First-principles data

Within DFT (r2SCAN), stannite Ag2ZnGeS4 is found to have a mean atomic volume of 21 Å3/atom. Within DFT (PBE), rhombohedral ScYO3 (R-3c) (pressurized to 2.5 GPa) is found to have an effective mass of electrons of 0.68 m₀. Within DFT (PBEsol), cubic LiSrHfBiO6 (F-43m) is found to have a mass density of 6.959 g cm⁻³, an average nearest-neighbour interatomic distance of 2.209 Å, a lattice parameter a of 8.202 Å and a mean distance between the lithium site and the 12 closest atoms of 2.900 Å. Within MEAM (force field), cubic aluminium nitride (Fm-3m) (biaxial ε∥ = +1.6%, (111) plane) is found to have a lowest q = 0 optical phonon frequency ν_opt (minus sign if imaginary) of 389.9 cm⁻¹. Within DFT (PBEsol), cubic tin monophosphide (+1.5% axial strain in the [001] direction) is found to have a mean atomic volume of 21 Å3/atom. Within DFT (PBE), tetragonal Ba2NbTiO6 (P4/mmm) (biaxial ε∥ = +2%, (110) plane) is found to have a N(E) within ~0.2 eV of EF of 0.211 states/eV per atom. Within DFT (PBEsol), rhombohedral Ta4OsFe2Ir (R-3m) is found to have a formation energy per atom of -0.3 eV per atom. Within DFT (PBEsol), Mg2ZnO3 (C2/m) (-2% biaxial strain in the (001) plane) is found to have a strain energy per atom of 8.577 meV atom⁻¹ and an average in-plane stress (σxx + σyy)/2 (tensile > 0) of -7.264 GPa. tetragonal FeGa2Te4 (P-42m) was studied in DFT (PBEsol) (remark: not the ground state), where its total magnetic moment per atom equals 0.6 μ_B/atom. Within PBE+U, trigonal LiCdVF6 (P-31c) is found to have a formation energy per atom of -3.0 eV per atom. hexagonal WNbP2Br2 (P-6m2) (biaxial ε∥ = +1.6%, (0001) plane) was studied in DFT (LDA), where its N(E) within ~0.2 eV of EF equals 0.668 states/eV per atom, its strain energy per atom equals 4.997 meV atom⁻¹ and its average in-plane stress (σxx + σyy)/2 (tensile > 0) equals 2.574 GPa. MgSnGe2O7 (C2) was studied in MACE-MPA-0 (machine-learned potential), where its formation energy per atom equals -2.0 eV per atom. Within DFT (r2SCAN), monoclinic Cd3HgZnSe5 (Cm) (remark: without LO-TO splitting) is found to have a highest optical phonon frequency at Γ of 207 cm⁻¹. Within DFT (PBEsol), trigonal In6N5P (P3m1) (remark: doubtful) is found to have a N(E) within ~0.4 eV of EF of 0.064 states/eV per atom. Within HSE06@PBE, an isolated sheet of zinc monoxide (+0.75% in-plane biaxial strain) is found to have an E_vac − E_CBM of 3.2 eV. Within SevenNet-l3i5 (machine-learned potential), trigonal Ti3V3Al2C4 (P-3m1) is found to have a mean atomic volume of 12 Å3/atom. tetragonal TiTaMo6 (P4/mmm) (pressurized to 1.5 GPa) was studied in PET-MAD-S 1.6 (machine-learned potential), where its mean atomic volume equals 16 Å3/atom. trigonal TaAsF (P3m1) (constrained to the TaPF lattice) was studied in r²SCAN+rVV10, where its N(E) within ~0.2 eV of EF equals 0.683 states/eV per atom and its avg. Fermi velocity vF equals 3.583 10⁵ m/s. 2H-copper(I) gallium oxide (P6_3/mmc) was studied in DFT (PBE) (remark: without LO-TO splitting), where its highest optical phonon frequency at Γ equals 717 cm⁻¹. When CuGaO2 (rhombohedral delafossite, R-3m) is measured, the highest zone-centre phonon is 729 cm⁻¹ (Raman spectroscopy). CsCl-type nickel monoaluminide was studied in DFT (PBE), where its mass density equals 5.882 g cm⁻³, its average nearest-neighbour interatomic distance equals 2.504 Å, its lattice parameter a equals 2.892 Å and its closest interatomic contact involving nickel equals 2.504 Å. Experimentally, it has a density of 5.9 g/cm³ (298 K) and a = 2.88 Å (CsCl type, 298 K). Within DFT (PBE), orthorhombic YSc2In2N5 (Imm2) (+0.5% axial strain in the [100] direction) is found to have a maximum distance from In to its first-shell neighbors of 2.456 Å and an average strain perpendicular to the loading direction of -0.112 %. Within MEAM (force field), orthorhombic CoFe (Cmmm) (-0.5% axial strain in the [001] direction) is found to have a strain energy per atom of 0.200 meV atom⁻¹ and a uniaxial stress (tension positive) of -1.115 GPa. cubic Mn6GaAgN2 (Fm-3m) was studied in DFT (r2SCAN), where its total magnetic moment per atom equals 1.8 μ_B/atom. Within DFT (PBE), rhombohedral HgPbO3 (R32) is found to have a mean atomic volume of 15 Å3/atom. Within HSE06@PBE, MgSiO3 (Cm) (at 10 GPa) is found to have a calculated min. direct gap of 4.136 eV. In the lab, MgSiO3 (enstatite, Pbca) at ambient pressure shows a band gap of 8.8 eV (300 K, normal-incidence specular reflectance). β-mercury(I) molybdate (+1.6% axial strain in the [001] direction) was studied in r²SCAN+D3(BJ), where its lattice parameter a equals 5.125 Å, its length of lattice vector b equals 8.935 Å, its cell length c equals 11.01 Å, its mass density equals 7.536 g cm⁻³, its average nearest-neighbour interatomic distance equals 1.891 Å and its shortest Hg nearest-neighbour distance equals 2.174 Å. In experiments on Hg2MoO4 (P21/c), a = 5.113, b = 9.018, c = 10.86 Å (diffraction, on the paper's own axes). Within MACE-MPA-0+D3(BJ) (machine-learned potential), trigonal Ga4TeSe2S (P3m1) is found to have a formation energy per atom of -0.5 eV per atom. Within MACE-MPA-0 (machine-learned potential), orthorhombic Hf3MoN2 (Imm2) is found to have a G_Hill of 82.38 GPa, an E_VRH of 215.6 GPa, an isotropic Poisson ratio (VRH) of 0.308, a polycrystalline P-wave velocity of 4.906 km/s, a polycrystalline shear wave velocity of 2.583 km/s and an elastic-constant Debye temperature TD of 350.4 K. Within SevenNet-0 (machine-learned potential), trigonal ordered Hf0.5Ti0.5N (P-3m1) is found to have a G_Hill of 118.4 GPa, an E_VRH of 311.3 GPa, a C11 of 417.2 GPa, a C12 of 205.0 GPa, a C13 of 186.6 GPa and a C33 of 532.7 GPa. rhombohedral GaTaC2 (R3m) was studied in MACE-MPA-0 (machine-learned potential) (remark: without LO-TO splitting), where its highest optical phonon frequency at Γ equals 574 cm⁻¹. trigonal GeSi4C4Sn (P3m1) was studied in MACE-MPA-0 (machine-learned potential) (remark: doubtful: it relaxed to a cell whose proportions differ from the given one's by over 8%), where its G_Hill equals 60.18 GPa, its E_VRH equals 157.2 GPa, its C11 equals 238.1 GPa, its C12 equals 74.95 GPa, its C13 equals 94.60 GPa and its C33 equals 214.0 GPa. Within DFT (PBEsol), hexagonal ordered NbSe0.5S0.5 (P-6m2) is found to have a mean atomic volume of 16 Å3/atom.